Simulation summary

Compound, Space group, Functional, Remark, Result, lab value
MgCuIn2, P4mm, r²SCAN, -, mean net atomic charge of Mg from Bader analysis 1.48 e; mean net atomic charge of Cu from Bader analysis -1.13 e; mean net atomic charge of In from Bader analysis -0.18 e, -
C12H9ClMnN8, P-1, r²SCAN+rVV10, -, Pugh's ductility index (B/G) 3.03; longitudinal speed of sound 3.48 km s⁻¹; transverse acoustic velocity 1.66 km s⁻¹; average sound velocity 1.87 km s⁻¹; Debye temperature (Θ_D) 251 K; theoretical minimum κ_L 0.77 W m-1 K-1, -
CoRhAs6, C2/m, r²SCAN, -, mean Bader basin volume V_Bader of Co 11.6 Å3; mean Bader basin volume V_Bader of Rh 16.8 Å3; mean Bader basin volume V_Bader of As 19.4 Å3, -
RbTlRe2O8, P-3m1, r²SCAN+rVV10, -, V/N 23 Å^3/atom, -
CoPdGe2, Pmc21, r²SCAN, -, total magnetic moment per atom 0.0 μ_B/atom, -
indium fluoride, Pnma, r²SCAN, -, distance between the nearest indium and fluorine atoms 2.06 Å, -
Y13Ru2, P-1, r²SCAN, -, interstitial electron count per f.u. 0.94, -
K3BiSc2Se6, C2/m, r²SCAN+rVV10, -, energy separation between the two highest valence bands 0.15 eV, -
SrPd, Cmcm, r²SCAN, -, hyperbolic spectral bandwidth Δ(ħω) 0.00 eV; average interband dielectric loss factor ε″ over the 800–2500 nm band 27, -
Na3B20, Cmmm, r²SCAN, "metallic, and in good metals electrons carry most of the heat", Pugh's ductility index (B/G) 1.40; longitudinal speed of sound 11.6 km s⁻¹; transverse acoustic velocity 7.01 km s⁻¹; average sound velocity 7.75 km s⁻¹; Debye temperature (Θ_D) 1090 K; theoretical minimum κ_L 3.2 W m-1 K-1, -
Cs2CaHgCl6, Fm-3m, r²SCAN+rVV10, -, distance between the nearest mercury and chlorine atoms 2.65 Å; distance between the nearest calcium and chlorine atoms 2.68 Å; distance between the nearest cesium and chlorine atoms 3.77 Å, -
Ca3La3Pd4, Amm2, r²SCAN, -, unscreened Drude plasma energy 2.21 eV; minimum unscreened ħω_p over polarizations 1.95 eV; energy of the lowest plasmon mode 7.61 eV; plasmonic FOM (−Re ε/Im ε) at 633 nm 0.26; solar absorptance at zero transmittance 43 %; luminous transmittance of a 10 nm thick film 34 %, -
HfNiIrIn, F-43m, r²SCAN, -, wavelength of the reflectance dip 540 nm; dip reflectivity R_dip 36 %, -
Ba5In5Sn, P-6m2, r²SCAN, -, Sn 5s orbital occupancy per atom 1.7; DOS-weighted average of E − E_F over occupied Sn 5s states -6.21 eV; Sn 5p orbital occupancy per atom 4.1; DOS-weighted average of E − E_F over occupied Sn 5p states -0.82 eV, -
ScNbB3, Cmcm, r²SCAN, -, shear modulus G 211 GPa; Young modulus 485 GPa; Poisson's ratio (μ) 0.15; calculated density 5.38 g/cc; bulk modulus −V(∂P/∂V) 230 GPa; universal anisotropy index A^U 0.08, -
Co3IrSb12, R-3, r²SCAN+SOC, -, spin-splitting energy ΔE (VB) 0.00 meV; valence-band spin-splitting constant 0.00 eV Å; conduction-band spin splitting 0.00 meV; conduction-band spin-splitting coefficient α 0.00 eV Å, -
BiPtTe, P3m1, r²SCAN+rVV10, -, density of states at the Fermi level 0.46 per eV per atom, -
Ba2Sr9Ca, P4/mmm, r²SCAN, -, mean net atomic charge of Ba from Bader analysis 0.47 e; mean net atomic charge of Sr from Bader analysis 0.04 e; mean net atomic charge of Ca from Bader analysis -1.29 e, -
CaY3Ag4, P4/mmm, r²SCAN, -, distance between the nearest yttrium and silver atoms 3.09 Å; distance between the nearest calcium and silver atoms 3.25 Å, -
Fr2NaCeI6, Fm-3m, r²SCAN+U, -, energy above the hull (EAH) 0.0 meV atom⁻¹; calculated density 4.67 g/cc, -
Sc5HfZr2, Pbam, r²SCAN, -, mean Bader basin volume V_Bader of Sc 16.2 Å3; mean Bader basin volume V_Bader of Hf 37.0 Å3; mean Bader basin volume V_Bader of Zr 36.5 Å3, -
nickel monoaluminide, Pmmn, r²SCAN, -, formation enthalpy -0.6 eV atom⁻¹, "NiAl (Pm-3m): formation enthalpy -133 kJ/mol (give or take 0.018, at room temperature, by solution calorimetry)"
Ta5P4, I4/m, r²SCAN, -, mean Bader basin volume V_Bader of Ta 14.3 Å3; mean Bader basin volume V_Bader of P 21.5 Å3, -
Rb2NaMgCl5, Cmc21, r²SCAN+rVV10, -, energy above the hull (EAH) 73 meV atom⁻¹; crystal binding energy relative to isolated atoms 3.44 eV atom⁻¹; calculated density 2.66 g/cc, -